First-principles data

We ran rVV10 on Bi1 Sb3 Se4 Te2 [Cm] and found that its minimum optical phonon frequency ω$_{min}$ at the Γ point (imaginary modes negative) is 32.99 1/cm.
We ran optB88-vdW on Hf1 Mg1 Zn1 [P4/nmm] and found that its average DOS within approximately ±0.2 eV of the Fermi level is 0.533 states/eV per atom.
We ran HSE12s on the (11$\bar{2}$0) Al1 Ge2 In1 Sr1 surface [P3m1] (6.5 Å film) and found that its E$_{vac}$ − E$_{VBM}$ is 4.03 eV.
We ran DFT-HSE06 on the (110) surface of Cu3BiS4 [Pmn21] (9.9 Å film) and found that its vacuum work function is 5.36 eV.
When a two-dimensional crystal of S1 Sb6 Te8 [Cm] (1 layer) is calculated with r2SCAN+D3(BJ), the cleavage energy E$_{cl}$ is 0.32 J/m^2.
When the point defect Ag$_{Pt}$ in Ga2 Pt2 Zn1 [P$\bar{3}$m1] (16.7% Ag) is calculated with MS-PBEl, the average DOS within approximately ±0.4 eV of the Fermi level is 0.254 states/eV per atom.
We ran DFT-r2SCAN on Cu2 Hf2 Pd1 [P4/mbm] and found that its cell volume per atom is 16.2 A^3/atom.
We ran revTPSS on the point defect Y$_{Sc}$ in Ni4 Pd1 Sc1 [F$\bar{4}$3m] (1 in 4) and found that its average DOS within approximately ±0.4 eV of the Fermi level is 1.280 states/eV per atom.
We ran DFT-r2SCAN on Ga1 Ir1 Y2 [P4/mmm] and found that its average DOS within approximately ±0.4 eV of the Fermi level is 0.476 states/eV per atom.
We ran HSE03 on the point defect Pt$_{i}^{×}$ in Au2 Ba6 Pt1 Zn1 [R3] (30-atom cell) and found that its average DOS within approximately ±0.4 eV of the Fermi level is 0.649 states/eV per atom.
We ran DFT-PBEsol on Rh3CoAl4 [P4/mmm] and found that its theoretical electronic band gap is 0.00 eV.
When Nb4W3 [R-3m] is calculated with DFT-HSE06, the average DOS within approximately ±0.4 eV of the Fermi level is 0.733 states/eV per atom.
When a neutral Au vacancy in Hf2ZrIrAu2Al3 [Amm2] (36-atom cell) is calculated with DFT-r2SCAN, the average DOS within approximately ±0.4 eV of the Fermi level is 0.514 states/eV per atom.
We ran PBEsol+DMFT on B8 Cr1 W1 [Pmmm] and found that its largest lasting magnetic moment of any d shell in the paramagnetic regime is 0.096 μB, its maximum instantaneous local moment of a d shell is 1.797 μB and its ratio of the quasiparticle effective mass to the band mass is 1.073.
When YMnAl3 [Pm-3m] is calculated with PET-OMat-S (machine-learned potential), the cell volume per atom is 18.8 A^3/atom.
When Cu1 Ge2 P3 [Cc] is calculated with r2SCAN+D3(BJ)-ATM (remark: doubtful: the gap is so narrow that the bands may be inverted), the average electron effective mass is 0.19 m_0.
We ran DFT-PBEsol on the (11$\bar{2}$0) Na1 S2 Sc1 surface [R$\bar{3}$m] (3.7 Å film) and found that its conduction band minimum below the vacuum level is 3.08 eV.
When Cl substituting for Br in InSnVBr6 [P312] (1 in 18) is calculated with DFT-r2SCAN, the unit-cell edge length a is 7.075 angstrom, the cell parameter along the c axis is 6.954 angstrom, the d$_{avg}$ (doped site to nearest atom) is 2.417 angstrom and the change in cell volume per atom is -0.756 %.
We ran DFT (LDA) on Sr4Cu3NiGe2Si2 [Fmm2] (remark: doubtful: it includes the strain energy of another functional's geometry) and found that its ΔH$_{f}$ is -0.43 eV/atom.
When the point defect Vac$_{N}^{×}$ (next to 4 Y and 2 Zr) in N8 Y5 Zr3 [R$\bar{3}$m] (32-atom cell) is calculated with DFT-r2SCAN, the average DOS within approximately ±0.4 eV of the Fermi level is 0.234 states/eV per atom.
When the point defect Si$_{Al}$ (next to 2 Al) in Al3 Cu1 Y3 [P$\bar{1}$] (1 in 12) is calculated with DFT-PBEsol, the average DOS within approximately ±0.4 eV of the Fermi level is 0.836 states/eV per atom.
We ran rev-vdW-DF2 on the point defect Al$_{Sb}$ in tetradymite-type Sb$_{2}$SeTe$_{2}$ [R$\bar{3}$m] (25% Al) and found that its theoretical largest gap near E$_{F}$ is 0.438 eV and its theoretical E$_{LUMO}$ − E$_{HOMO}$ is 0.438 eV. As measured, undoped Sb2SeTe2 (R-3m) has a band gap of 0.34 eV (296 K, optical transmission).
When Cu2 Mg4 Zn1 [R$\bar{3}$m] is calculated with DFT-r2SCAN, the average DOS within approximately ±0.2 eV of the Fermi level is 0.282 states/eV per atom.
When the point defect Vac$_{Hf}^{×}$ (14-fold site) in Hf5 Zn3 [P4/mmm] (32-atom cell, Hf-rich) is calculated with PET-OMAD-S (machine-learned potential), the defect formation energy is 1.68 eV.